When Cu$_{2}$ZnZrSe$_{4}$ (No. 121) is calculated with PBE (remark: doubtful: it includes the strain energy of another functional's geometry), the ΔH$_{f}$ is -0.63 eV/atom. We ran PBE+D3(BJ) on MgCdSn2O6 (R3) (remark: doubtful: it includes the strain energy of another functional's geometry) and found that its ΔH$_{f}$ is -1.79 eV/atom. We ran rev-vdW-DF2 on Zn$_{3}$GeO$_{4}$ (No. 160) and found that its ΔH$_{f}$ is -1.40 eV/atom. We ran PBEsol on SnGe$_{9}$ (No. 160) and found that its ΔH$_{f}$ is 0.03 eV/atom. When FeNbS$_{4}$ (No. 6) is calculated with SevenNet-0 (machine-learned potential) (remark: doubtful: it includes the strain energy of another functional's geometry), the ΔH$_{f}$ is -0.63 eV/atom. When PbCaZrHfO$_{6}$ (No. 216) is calculated with SevenNet-0 (machine-learned potential), the ΔH$_{f}$ is -2.84 eV/atom. When TiMoSi$_{2}$ (No. 25) is calculated with MACE-MPA-0 (machine-learned potential) (remark: doubtful: it relaxed to a cell whose proportions differ from the given one's by over 8%), the ΔH$_{f}$ is -0.35 eV/atom. When bismuth oxytelluride (No. 139) is calculated with MACE-MPA-0 (machine-learned potential), the ΔH$_{f}$ is -1.04 eV/atom. When Th$_{2}$SbPTe$_{2}$ (No. 115) is calculated with LAK (remark: doubtful: it includes the strain energy of another functional's geometry), the ΔH$_{f}$ is -1.12 eV/atom. We ran rev-vdW-DF2 on VSiCSn (P3m1) and found that its ΔH$_{f}$ is 0.56 eV/atom. When LiScIr4O8 (F-43m) is calculated with PBE, the ΔH$_{f}$ is -1.04 eV/atom. We ran PBE on GeNi$_{3}$Si$_{4}$ (No. 146) and found that its ΔH$_{f}$ is -0.03 eV/atom. When zirconium monosilicide (No. 65) is calculated with PBE+D2 (remark: doubtful: it relaxed to a cell whose proportions differ from the given one's by over 8%), the ΔH$_{f}$ is -0.52 eV/atom. Measurements on ZrSi (phase not stated) find a formation enthalpy of -155 kJ/mol (298 K). When NbMo2ReS8 (P3m1) is calculated with PBE+D3(BJ), the ΔH$_{f}$ is -0.89 eV/atom. We ran MACE-MPA-0+D3(BJ) (machine-learned potential) on CuBiOCl$_{2}$ (No. 63) and found that its ΔH$_{f}$ is -0.91 eV/atom. When Ba$_{3}$Sr$_{2}$V$_{4}$O$_{15}$ (No. 164) is calculated with PBE+U, the ΔH$_{f}$ is -2.87 eV/atom. When CoPtSi$_{2}$ (No. 4) is calculated with PET-OMat-S (machine-learned potential), the ΔH$_{f}$ is -0.44 eV/atom. We ran MACE-MPA-0 (machine-learned potential) on SnLa$_{2}$TiO$_{6}$ (No. 148) and found that its ΔH$_{f}$ is -2.95 eV/atom. We ran PBE on B2 TiCu (No. 221) (CsCl-type input structure) and found that its ΔH$_{f}$ is -0.05 eV/atom. In the lab, TiCu (P4/nmm) shows a formation enthalpy of -19.2 kJ/mol, or -0.0995 eV/atom (powder, high-temperature calorimetry). When Cd$_{4}$Zn$_{2}$S$_{5}$Te (No. 156) is calculated with revPBE, the ΔH$_{f}$ is -0.67 eV/atom. We ran PBEsol on ZrTiSi$_{4}$ (No. 12) and found that its ΔH$_{f}$ is -0.69 eV/atom. We ran PBE on sodium yttrium tetrafluoride (No. 166) (remark: doubtful: it includes the strain energy of another functional's geometry) and found that its ΔH$_{f}$ is -3.65 eV/atom. In the lab, NaYF4 (alloy, P-6) shows a formation enthalpy of -2311 kJ/mol (298 K, oxide melt solution calorimetry). When MgZnO$_{2}$ (No. 164) is calculated with LDA (remark: doubtful: it includes the strain energy of another functional's geometry), the ΔH$_{f}$ is -2.55 eV/atom. We ran rev-vdW-DF2 on Sn2PF (Pmn21) and found that its ΔH$_{f}$ is -0.84 eV/atom.